compound	space group	system	observed	functional	remark	result
Bi1 Ge1 Sb1 Te4	-	atomically thin sheet	-	DFT-r2SCAN	-	calculated energy band gap 0.5 eV
mercuric iodide	-	atomically thin sheet, at the lattice parameters of CdI2	-	DFT-HSE06	-	CBM depth below vacuum 4.8 eV
Sn3N4	P31c	-	-	PET-OMat-S+D3(BJ) (machine-learned potential)	without LO-TO splitting	highest Γ-point phonon frequency 750 cm-1
A15 triniobium aluminide	-	-3% equibiaxial strain in (001)	-	RPBE	-	density of states N(E) averaged over approximately E_F ± 0.2 eV 1.182 states/eV per atom
K2 Nb1 O6 Ta1	R3m	-	-	DFT-PBE	doubtful	hole effective mass (harmonic mean over directions) 1.686 m₀
InTe	P63/mmc	-	-	revPBE+D3(BJ)	-	C33 48.11 GPa; C44 10.94 GPa; VRH Poisson's ratio 0.267
Cd1 Hg1 S2	P6_3mc	sheared by +2.25% between the [0001] and [11-20] axes	-	DFT (LDA)	doubtful: the gap is so narrow that the bands may be crossed or inverted	calculated energy band gap 0.0 eV
barium disulfide	Cmcm	-	BaS2 (C2/c): highest zone-centre phonon = 474 cm⁻¹ (nanostructure, Raman)	DFT-PBEsol	without LO-TO splitting	highest Γ-point phonon frequency 464 cm-1